Computed values

hybrid DFT (HSE06) gives orthorhombic Li₂O₃Zr [Cmmm, No. 65] a lattice constant a of 4.192 Å, a lattice constant b of 9.505 Å, a lattice constant c of 3.220 Å, a density of 3.963 g/cm³ and a mean distance to the nearest neighbour of 1.978 Å. Experiment gives Li2O3Zr (C2/c) a density of 4.15 g/cm³ (298 K, theoretical density).
HISS predicts that cubic GaNiRuZn [F4̄3m, No. 216] has a bulk modulus of 204 GPa.
hybrid DFT (HSE06) gives rhombohedral S₃Sc₂ [R3̄c, No. 167] a computed band gap of 2.6 eV. When S3Sc2 (Fddd) is measured, the band gap is 2.8 eV.
r2SCAN+D4+SOC predicts that orthorhombic Ag₂O₃ [Fdd2, No. 43] (under uniaxial strain of +1.5% in the [001] direction) has an energy relative to the unstrained cell of 0.324 meV/atom and a uniaxial stress, positive in tension of 0.577 GPa.
DFT (r2SCAN) predicts that rhombohedral Ba₂Mn₂O₈Sr [R3̄m, No. 166] (biaxially strained by +1.5% in the (0001) plane) has a lowest optical phonon at the zone centre (negative if imaginary) of -53.78 cm⁻¹.
PET-MAD-S 1.6+D3(BJ) (machine-learned potential) gives hexagonal Al₅C₃N [P6₃mc, No. 186] (biaxially strained by +2% in the (0001) plane) a volume of 12 Å³/atom. As measured, unstrained Al5C3N (P63mc) has a volume of 11.22 Å³/atom (diffraction).
PET-OMat-S (machine-learned potential) predicts that tetragonal Cd₂Mg₃S₆Zn [P4̄m2, No. 115] (remark: without LO-TO splitting) has a highest zone-center phonon frequency of 385 cm-1.
HSEsol predicts that tetragonal LuZr₄ [I4/m, No. 87] has a density of states within about 0.2 eV of the Fermi level of 1.144 states/eV per atom.
r2SCAN+D4 gives K3Ag3P2 [R-3m] a formation energy of -0.4 eV/atom.
PBEsol+DMFT predicts that TaIrCoAl [R3m] (-3% biaxial strain in the (110) plane) has a computed band gap of 0.0 eV.
DFT (PBEsol) predicts that In6NP2As3 [P3m1] (-1% biaxial strain in the (0001) plane) has a volume of 25 Å³/atom.
N12 gives tetragonal AuCu₂NiSn₈ [I4/mmm, No. 139] a density of states within about 0.4 eV of the Fermi level of 0.428 states/eV per atom.
GLLB-SC predicts that cubic CaF₆Hf has a computed smallest direct gap of 12.41 eV.
DFT (r2SCAN) gives tetragonal AuNiSn [I4/mmm, No. 139] (under uniaxial strain of -0.75% in the [100] direction) a computed band gap of 0.0 eV.
PBEsol+DMFT predicts that tetragonal CaCo₂SbSi [I4mm, No. 107] (biaxially strained by +2.4% in the (001) plane) has a largest lasting moment of a d shell in the paramagnet of 0.251 μB, a largest instantaneous moment of a d shell of 1.380 μB and a mass enhancement of the quasiparticles of 1.448.
r2SCANh gives rhombohedral BiHf₂NaO₆ [R3, No. 146] (under uniaxial strain of +1% in the [112̄0] direction) a computed smallest direct gap of 4.429 eV.